Simulation summary

Formula & Symmetry & Case & Functional & Remark & Computed bandgap energy [eV] & observed \\
\hline
Mg2Zn3O5 & Cm & -1.5% biaxial strain in the (001) plane, other dimensions held & DFT (PBE) & - & 1.57 & Zn0.6Mg0.4O (alloy, wurtzite, P63mc): optical gap 4.35 eV (film, 298 K, direct-gap plot, excitonic edge, barrier layer, optical transmittance) \\
orthorhombic Na$_2$O (disodium oxide) & Pnma & +3% uniaxial strain along [100] & HSEsol & - & 3.10 & - \\
rhombohedral LuMo$_6$S$_8$ & R$\bar{3}$ & -1.2% biaxial strain in the (0001) plane & DFT (PBEsol) & - & 0.00 & unstrained LuMo6S8 (PbMo6S8 type, R-3): band gap 0 eV (a metal, no gap) \\
hexagonal Ru$_4$SiGe & P$\bar{6}$m2 & - & PW91 & - & 0.00 & - \\
FeCo2Pd4 & R-3m & - & DFT (PBEsol) & - & 0.00 & - \\
Mo3S5Se & - & sheet & PW91 & - & 1.77 & - \\
Nb$_2$WMoS$_6$Se$_2$ & - & atomically thin sheet & MS2 & - & 0.00 & - \\
tetragonal Ca$_4$PBiO & I4mm & - & HSE06@PBE & - & 1.94 & - \\
rhombohedral ScAlO$_3$ (scandium aluminate) & R32 & +1.5% biaxial strain in the (10-10) plane & HSE06 hybrid DFT & doubtful: the step to a band edge, which was taken from another method's bands, may not hold here & 6.29 & - \\
trigonal Cd$_5$ZnS$_3$Se$_3$ & P3m1 & - & r2SCAN meta-GGA & - & 1.14 & - \\
tetragonal K$_2$PbSnBr$_6$ & P4/m & at 4 GPa & DFT (PBEsol) & - & 0.39 & - \\
hexagonal Pt$_2$SbAs & P$\bar{6}$m2 & +2% biaxial strain in the (0001) plane & DFT (PBE) & - & 0.00 & - \\
rock salt lead(II) selenide & Fm$\bar{3}$m & - & PBEsol0 & - & 1.05 & band gap 0.26 eV (NaCl type, at L) \\
Ti3Pd3GeSi2 & P-62m & at 12 GPa & DFT-LDA & - & 0.00 & - \\
SnPbSi2Ge4 & I-4 & -2% biaxial strain in the (001) plane & DFT (PBE) & - & 0.00 & - \\
InAlB2N4 & R3m & - & DFT-LDA & - & 0.96 & - \\
hexagonal WSSe & P$\bar{6}$m2 & +0.8% biaxial strain in the (0001) plane & PBE+D3(BJ) & doubtful: the gap is so narrow that the bands may be crossed or inverted & 0.11 & WSSe (P3m1): optical gap 1.9 eV (film, 1 layer, 0 K, photoluminescence) \\
La2YScO6 & P3m1 & - & PBE0 & - & 5.63 & - \\
rhombohedral K$_2$ClBr & R$\bar{3}$m & -1.5% uniaxial strain along [11-20] & GLLB-SC & - & 8.71 & - \\
Bi2S3 & R-3m & - & DFT-LDA & - & 0.31 & Bi2S3 (orthorhombic, Pnma): band gap 1.25 eV \\
orthorhombic SbSeI (antimony selenoiodide) & Pnma & - & HSE06@PBE & - & 1.95 & band gap 1.66 eV \\
Zn$_2$PCl & - & atomically thin sheet & DFT (PBEsol) & doubtful: the gap is so narrow that the bands may be crossed or inverted & 0.03 & - \\
monoclinic HfSnS$_2$Se$_2$ & Pm & - & rev-vdW-DF2 & - & 0.00 & - \\
orthorhombic TlGaSeTe & Fmmm & +1.6% uniaxial strain along [100] & HSE06@PBE & - & 0.62 & - \\
tetragonal Mg$_4$ZnO$_5$ & I4/m & +2% biaxial strain in the (001) plane, other dimensions held & DFT (PBEsol) & - & 2.94 & - \\
monoclinic Se (selenium) & C2/m & at 1 GPa & TPSS & - & 0.00 & Se (hexagonal, P3121) at ambient pressure: band gap 1.74 eV (300 K) \\
trigonal Ca$_3$HfTi$_2$O$_9$ & P$\bar{3}$m1 & - & r2SCAN meta-GGA & - & 2.77 & - \\
In2PI & R3m & - & DFT-LDA & - & 0.83 & - \\
tetragonal VMoCo$_2$Si$_2$ & P$\bar{4}$m2 & - & LAK & - & 0.00 & - \\
tetragonal SrTiO$_3$ (STO) & P4mm & - & PW91 & - & 1.79 & SrTiO3 (perovskite): band gap 3.2 eV (indirect, approximate) \\
cubic SiGe$_3$C$_4$ & P$\bar{4}$3m & +1% uniaxial strain along [001] & PBE0@PBE & - & 3.06 & - \\
monoclinic Hg$_2$ZnTe$_3$ & C2 & -1% biaxial strain in the (001) plane & PBE0@PBE & - & 1.73 & - \\